DFT results

[r2SCAN0] In2Te3 (Imm2), on the r2SCAN+rVV10 structure: theoretical smallest direct band-gap energy E_g,dir = 1.82 eV; vs observed: In2Te3 (F-43m): smallest direct gap 1.14 eV (298 K)
[mBJ] RuIn3 (P42/mnm), on the r2SCAN structure: theoretical smallest direct band-gap energy E_g,dir = 0.72 eV
[r2SCAN-L] Pb5S2I6 (C2/m): theoretical smallest direct band-gap energy E_g,dir = 2.07 eV; vs observed: optical gap 2.0 eV (single crystal, 298 K, approximate value, reflectance)
[LAK] Er2CdS4 spinel, on the r2SCAN structure (remark: 4f levels left out): theoretical smallest direct band-gap energy E_g,dir = 1.95 eV; vs observed: optical gap 1.8 eV (spinel, approximate, optical absorption)
[optB88-vdW] Cs2AgF4 (Cmce): theoretical smallest direct band-gap energy E_g,dir = 0.40 eV
[r2SCAN0] tetragonal TlS (I4/mcm), on the r2SCAN+rVV10 structure: theoretical smallest direct band-gap energy E_g,dir = 2.38 eV; vs observed: TlS (TlS II, α-NaFeO2 type, R-3m): optical gap 1.0 eV (298 K, metastable high-pressure phase, measured at ambient pressure; approximate, ±0.1 eV, optical absorption)
[PBEsol-1/2] BaMnO3 (P63mc), on the r2SCAN+U structure: theoretical smallest direct band-gap energy E_g,dir = 2.43 eV
[HSE] chalcopyrite CuAlSe2, on the r2SCAN structure: theoretical smallest direct band-gap energy E_g,dir = 2.28 eV; vs observed: band gap 2.7 eV (chalcopyrite, 298 K)
[rev-vdW-DF2] potassium red bronze (KMo3O9): theoretical smallest direct band-gap energy E_g,dir = 0.73 eV
[r2SCANh] Ba2YInTe5 (Cmc21), on the r2SCAN+rVV10 structure: theoretical smallest direct band-gap energy E_g,dir = 1.53 eV; vs observed: band gap 1.36 eV (powder, diffuse reflectance)
[DD-r2SCANH with spin-orbit coupling] chalcopyrite AgAlS2, on the r2SCAN structure: theoretical smallest direct band-gap energy E_g,dir = 3.78 eV; vs observed: band gap 3.13 eV (single crystal, room-temperature gap)
[HSE] LaOBr (P4/nmm): theoretical smallest direct band-gap energy E_g,dir = 5.43 eV; vs observed: optical gap 5.35 eV (powder, diffuse reflectance edge)
[vdW-DF3-opt2] TlBiTe2 (R-3m): theoretical smallest direct band-gap energy E_g,dir = 0.33 eV
[evGW0] Bi2CdS4 (C2/m), on the r2SCAN+rVV10 structure: theoretical smallest direct band-gap energy E_g,dir = 2.24 eV
[MS2] ferroselite (FeSe2): theoretical smallest direct band-gap energy E_g,dir = 1.64 eV
[an optimally tuned hybrid with spin-orbit coupling] triclinic RuP4, on the r2SCAN structure: theoretical smallest direct band-gap energy E_g,dir = 1.85 eV; vs observed: band gap 0.64 eV (h, triclinic, powder, 400 to 550 K, thermal gap, twice the resistivity activation energy, resistivity vs temperature)
[an optimally tuned hybrid with spin-orbit coupling] c-Zr3N4 (I-43d), on the r2SCAN structure: theoretical smallest direct band-gap energy E_g,dir = 1.27 eV; vs observed: band gap 1.6 eV (cubic (c-Zr3N4))
[G₀W₀@r2SCAN, plus r2SCAN's shift by spin-orbit coupling] ferroelectric LiTaO3, on the r2SCAN structure: theoretical smallest direct band-gap energy E_g,dir = 5.80 eV; vs observed: smallest direct gap 4.9 eV (298 K)
[r2SCAN0] ZnB12O14(OH)10 (P21/c), on the r2SCAN+rVV10 structure: theoretical smallest direct band-gap energy E_g,dir = 9.02 eV
[B3LYP] strontianite (SrCO3) (Pnma): theoretical smallest direct band-gap energy E_g,dir = 6.73 eV
[r2SCANh] InF3 (R-3c), on the r2SCAN structure: theoretical smallest direct band-gap energy E_g,dir = 6.20 eV; vs observed: band gap 8.2 eV
[QSGW with the vertex] CsTa3O6(SeO3)2 (P-3m1), on the r2SCAN structure: theoretical smallest direct band-gap energy E_g,dir = 5.53 eV
[HSE] smithsonite (ZnCO3) (R-3c): theoretical smallest direct band-gap energy E_g,dir = 6.81 eV
[PBE0] monoclinic ZrO2: theoretical smallest direct band-gap energy E_g,dir = 6.10 eV; vs observed: smallest direct gap 5.3 eV (monoclinic, electron energy loss spectroscopy)
[r2SCAN+rVV10, corrected for spin-orbit coupling] AgIO3 (Pca21): theoretical smallest direct band-gap energy E_g,dir = 2.66 eV; vs observed: band gap 3.4 eV (approximate value)
[HSE] BaV2O6·H2O (P212121): theoretical smallest direct band-gap energy E_g,dir = 4.96 eV
[r2SCANh] chalcopyrite ZnGeAs2, on the r2SCAN structure: theoretical smallest direct band-gap energy E_g,dir = 1.08 eV; vs observed: band gap 1.15 eV (chalcopyrite, 300 K)
[LAK] rhombohedral perovskite CsGeI3, on the r2SCAN+rVV10 structure: theoretical smallest direct band-gap energy E_g,dir = 0.83 eV; vs observed: band gap 1.53 eV
[DD-r2SCANH with spin-orbit coupling] RbAuCl4 (C2/c), on the r2SCAN+rVV10 structure: theoretical smallest direct band-gap energy E_g,dir = 4.41 eV
[DD-RSH-CAM with spin-orbit coupling] Tl2Hg3Se4 (C2/c), on the r2SCAN+rVV10 structure: theoretical smallest direct band-gap energy E_g,dir = 2.00 eV; vs observed: optical gap 1.57 eV (at an unstated temperature)
[G₀W₀@HSE06] α-InCl, on the r2SCAN+rVV10 structure: theoretical smallest direct band-gap energy E_g,dir = 3.38 eV
[GGA-PBE] AuSe (C2/m): theoretical smallest direct band-gap energy E_g,dir = 1.22 eV